{"compound": "Ni₃CdGe₄O₈", "space_group": "Pm, monoclinic", "method": "PW91", "remark": "not the ground state; doubtful: it includes the strain energy of another functional's geometry", "ΔH_f [eV atom⁻¹]": -0.9}
{"compound": "defect chalcopyrite ZnGa2Te4", "space_group": "I-4", "method": "PBEsol", "remark": "without LO-TO splitting", "top zone-centre optical mode [cm-1]": 214}
{"compound": "AlTiO₃", "space_group": "P3m1, trigonal", "method": "PBE+D3(BJ)", "magnetic moment per atom [μ_B/atom]": 0.2}
{"compound": "Pb4C3Ge", "space_group": "Amm2", "system": "-2% uniaxial strain along [001]", "method": "PBEsol", "volume [Å^3/atom]": 21}
{"compound": "Ga4PAs3", "space_group": "I-42m", "system": "-4.5% biaxial strain in the (001) plane, other dimensions held", "method": "PBE", "mean NN distance [Å]": 2.359, "minimum first-shell coordination distance d_min of P [Å]": 2.330, "longest P–X distance (X = first-shell neighbor) [Å]": 2.330}
{"compound": "BaPbZr2O6", "space_group": "Pmm2", "system": "+1.5% biaxial strain in the (010) plane", "method": "PBE", "volume [Å^3/atom]": 15}
{"compound": "Pt₄SeS₇", "system": "nanosheet, in-plane strain: +1%, biaxial", "method": "PBE", "calculated bandgap energy [eV]": 1.6}
{"compound": "zinc germanium nitride", "space_group": "R3m, rhombohedral", "system": "pressure: 10 GPa", "method": "PBE+D3", "volume [Å^3/atom]": 11, "lab value": "ZnGeN2 (Pna21) at ambient pressure: volume 11.40 Å³/atom (diffraction)"}
{"compound": "strontium zirconate", "space_group": "Amm2, orthorhombic", "method": "WC", "calculated bandgap energy [eV]": 3.5}
{"compound": "SiGe", "space_group": "Pmm2", "method": "PBE", "incompressibility [GPa]": 75}
{"compound": "PbGeO₄", "space_group": "Cmmm, orthorhombic", "method": "PBE", "volume [Å^3/atom]": 12}
{"compound": "ZrS2", "space_group": "P-3m1", "method": "vdW-DF-C09", "elastic modulus C33 [GPa]": 53.96, "elastic modulus C44 [GPa]": 16.68, "VRH Poisson's ratio": 0.213}
{"compound": "Al₂SeS", "space_group": "R3m, rhombohedral", "system": "at the lattice parameters of Ga₂SeS", "method": "GW (G0W0 from PBE)", "calculated minimum direct band gap [eV]": 3.099}
{"compound": "silicon carbide", "space_group": "P3m1, trigonal", "method": "MEAM (force field)", "volume [Å^3/atom]": 10, "lab value": "SiC (27-layer polytype, R3m): volume 10.34 Å³/atom (diffraction)"}
{"compound": "Li₂Sn₂C₃", "space_group": "R3m, rhombohedral", "system": "pressure: 4 GPa", "method": "PBE+D3", "DOS within ~0.2 eV of E_F [states/eV per atom]": 0.324}
{"compound": "2H-LiNbS₂", "space_group": "P6₃/mmc, hexagonal", "system": "uniaxially strained by -3.6% along [112̄0]", "method": "GW (G0W0 from PBE)", "calculated bandgap energy [eV]": 1.1}
{"compound": "Sc3C2F", "space_group": "P-3m1", "system": "P-3m1 order with 17% unlike pairs", "method": "r2SCAN", "calculated bandgap energy [eV]": 0.0}
{"compound": "AsTaO4", "space_group": "Cmcm", "method": "PBE", "volume [Å^3/atom]": 14}
{"compound": "Ta₂V₂Rh₃Pd₉", "space_group": "P6̄m2, hexagonal", "method": "PBE", "magnetic moment per atom [μ_B/atom]": 0.1}
{"compound": "K₃MgFe₂F₉", "space_group": "Cmmm, orthorhombic", "method": "PBE+U", "ΔH_f [eV atom⁻¹]": -3.1}
{"compound": "Al₄PAs₂Sb", "space_group": "P3m1, trigonal", "system": "at the lattice parameters of Ga₄PAs₂Sb", "method": "HSE06", "calculated bandgap energy [eV]": 1.2}
{"compound": "B₄N₃As", "space_group": "P3m1, trigonal", "method": "PET-OMAD-S (machine-learned potential)", "volume [Å^3/atom]": 8}
{"compound": "HfSSe", "space_group": "P3m1", "system": "+1.5% shear strain between [1-100] and [11-20]", "method": "LDA", "frequency of the lowest Γ-point optical mode (negative values denote imaginary frequencies) [cm-1]": 108.8}
{"compound": "FeCoGa2", "space_group": "P4/mmm", "system": "-1.2% uniaxial strain along [110]", "method": "MACE-MPA-0 (machine-learned potential)", "volume [Å^3/atom]": 12}
{"compound": "Na₂TaNbO₆", "space_group": "Pm, monoclinic", "method": "PBEsol", "electron effective mass [m_e]": 0.46}
{"compound": "WMoS₂Se₂", "space_group": "Pm, monoclinic", "system": "uniaxially strained by +4.5% along [100]", "method": "PBE0", "calculated minimum direct band gap [eV]": 2.677, "lab value": "WMoS2Se2 (alloy, P63/mmc): optical gap 1.74 eV (nanostructure, UV-Vis absorbance)"}
{"compound": "BaSrZr2O6", "space_group": "Pmm2", "method": "RPBE", "remark": "doubtful: it includes the strain energy of another functional's geometry", "ΔH_f [eV atom⁻¹]": -3.1}
{"compound": "Sc₂InAlN₄", "space_group": "P2/m, monoclinic", "method": "PBEsol", "cell parameter a [Å]": 5.346, "lattice parameter b [Å]": 3.154, "lattice parameter c [Å]": 5.465, "ρ [g/cm3]": 5.505, "mean NN distance [Å]": 2.176, "interaxial angle β in the conventional cell [°]": 109.6}
{"compound": "Mg₄Zn₃O₇", "space_group": "R3̄m, rhombohedral", "system": "uniaxially strained by +1.5% along [11̄00]", "method": "r2SCAN", "electron effective mass [m_e]": 0.38}
{"compound": "Mg₂GeO₂S₂", "space_group": "Cm, monoclinic", "system": "+2.4% equibiaxial strain in (001)", "method": "PBEsol", "volume [Å^3/atom]": 16}
{"compound": "Zr5VC4", "space_group": "P-3m1", "method": "PET-OMat-S (machine-learned potential)", "ΔH_f [eV atom⁻¹]": -0.6}
{"compound": "FeTi₂P₂Cl₂", "space_group": "Cm, monoclinic", "method": "PET-OMat-S (machine-learned potential)", "volume [Å^3/atom]": 19}